orthorhombic NbTa₂Cs₃O₉ [Cmmm]
functional: SevenNet-l3i5 (machine-learned potential)
mean atomic volume: 14.3 Å^3/atom

SrMg2AsP [P-3m1], 2 + 2 superlattice
functional: GGA-PBEsol
mean atomic volume: 23.7 Å^3/atom

hexagonal Rh₃BaB₂ [P6/mmm], -1% biaxial strain in the (0001) plane
functional: mBEEF
mean atomic volume: 13.7 Å^3/atom

BeMg3SeTeS2 [Cm], +0.8% uniaxial strain along [010]
functional: GGA-PBEsol
mean atomic volume: 23.5 Å^3/atom

MoAl3 [Fmmm]
functional: r²SCAN
mean atomic volume: 14.9 Å^3/atom
experiment: MoAl3 (Cm): volume = 15.11 Å³/atom (diffraction)

Al4SeS3 [Cm]
functional: DFT-LDA
mean atomic volume: 21.6 Å^3/atom

MgAl2SnO6 [R3], +1.5% biaxial strain in the (0001) plane
functional: GGA-PBEsol
mean atomic volume: 10.0 Å^3/atom

tetragonal ZnCd₂Se₃ [I-4m2], at 3 GPa
functional: r²SCAN
mean atomic volume: 25.5 Å^3/atom

IrO2 [P42/mnm]
functional: optB88-vdW
mean atomic volume: 10.8 Å^3/atom
experiment: volume = 10.68 Å³/atom (diffraction)

orthorhombic Bi₂Li₉Sb [Immm]
functional: GGA-PBEsol
mean atomic volume: 17.9 Å^3/atom

trigonal Zr₂HfS₂Se₄ [P3m1], +1.5% biaxial strain in the (0001) plane
functional: rev-vdW-DF2
mean atomic volume: 24.7 Å^3/atom

tetragonal HgRu₃SiGe [I4/mmm]
functional: r²SCAN
mean atomic volume: 14.3 Å^3/atom